[PBEsol] NaCl-type USb: volume per atom = 28.3 Å^3/atom; vs experimental value: volume 29.85 Å³/atom (diffraction)
[rev-vdW-DF2] rhombohedral Bi₃SbSTe₅ (space group No. 160): volume per atom = 32.6 Å^3/atom
[SevenNet-l3i5 (machine-learned potential)] orthorhombic Co₃Pd (space group No. 59): volume per atom = 12.4 Å^3/atom
[r2SCAN+rVV10] tetragonal LaCo₂Ga₂ (space group No. 129): volume per atom = 16.8 Å^3/atom
[r2SCAN] tetragonal Hf₃Ta₂C₃N₂ (space group No. 139): volume per atom = 11.6 Å^3/atom
[OFR2] tetragonal InSe (space group No. 139), +1% biaxial strain in the (001) plane: volume per atom = 24.7 Å^3/atom
[HSE06] tetragonal Cu₄NiAl₅ (space group No. 123): volume per atom = 12.9 Å^3/atom
[PBEsol] hexagonal MgYAu₂ (space group No. 194): volume per atom = 20.6 Å^3/atom
[SevenNet-0 (machine-learned potential)] cubic Ni₂CoPb (space group No. 216): volume per atom = 13.7 Å^3/atom
[LDA] cubic Tl₂RbAsF₆ (space group No. 225): volume per atom = 18.4 Å^3/atom
[PET-OMat-S (machine-learned potential)] Nb5Ag2 (space group I4/mmm), -2.4% biaxial strain in the (110) plane: volume per atom = 17.8 Å^3/atom
[PET-OMat-S (machine-learned potential)] CrPt (space group Pmma) (remark: not the ground state): volume per atom = 13.5 Å^3/atom
[PBEsol] tetragonal Ir₄AgGa₃ (space group No. 123): volume per atom = 14.2 Å^3/atom
[PBEsol] tetragonal Zr₈V (space group No. 139): volume per atom = 21.0 Å^3/atom
[SOGGA] tetragonal Ta₃Nb₃In₂ (space group No. 107): volume per atom = 18.2 Å^3/atom
[N12] tetragonal Na₂SnBrI₃ (space group No. 107), at 1.5 GPa: volume per atom = 39.1 Å^3/atom
[HSE06] Y4Rh2Co2BC (space group I4/mmm), -1.5% uniaxial strain along [001] (remark: doubtful): volume per atom = 17.8 Å^3/atom
[SevenNet-l3i5 (machine-learned potential)] orthorhombic Na₂WF₆ (space group No. 71): volume per atom = 13.0 Å^3/atom
[r2SCAN] orthorhombic Li₂Ba₂BiSb (space group No. 74): volume per atom = 32.0 Å^3/atom
[HSE06] VTi2Si2C5 (space group P3m1), +1.5% biaxial strain in the (11-20) plane (remark: doubtful): volume per atom = 11.8 Å^3/atom
[PBEsol] triclinic Zn₃CdGe₄As₆Sb₂ (space group No. 1): volume per atom = 24.5 Å^3/atom
[PET-OMat-S (machine-learned potential)] KVS2O8 (space group C2/m): volume per atom = 14.7 Å^3/atom
[r2SCAN] cubic CoNiAs (space group No. 216): volume per atom = 12.9 Å^3/atom
[GFN1-xTB (tight binding)] TiV3C3 (space group R3m), -1.5% biaxial strain in the (0001) plane: volume per atom = 9.6 Å^3/atom
[LDA] rock-salt YSb (space group Fm-3m): volume per atom = 27.8 Å^3/atom; vs experimental value: volume 29.28 Å³/atom (diffraction)
[MACE-MPA-0 (machine-learned potential)] rhombohedral Tl₄MnSnF₁₂ (space group No. 166), +0.5% biaxial strain in the (0001) plane: volume per atom = 19.9 Å^3/atom
[r2SCAN] rhombohedral YCuO₃ (space group No. 167): volume per atom = 10.6 Å^3/atom
[GFN1-xTB (tight binding)] SnMo3S2Se6 (space group P-6m2) (remark: doubtful: it relaxed to a cell whose proportions differ from the given one's by over 8%): volume per atom = 19.2 Å^3/atom
[r2SCAN] rhombohedral Mg₇CuO₈ (space group No. 166), at 15 GPa: volume per atom = 8.6 Å^3/atom
[SevenNet-0 (machine-learned potential)] rhombohedral Cd₅Zn₂Se₂Te₅ (space group No. 160): volume per atom = 32.5 Å^3/atom
[r2SCAN] monoclinic Rb₂K₂AgAuAs₂ (space group No. 6): volume per atom = 31.3 Å^3/atom
[PET-OMAD-S (machine-learned potential)] rhombohedral Pb₄N₂HCl (space group No. 166): volume per atom = 19.3 Å^3/atom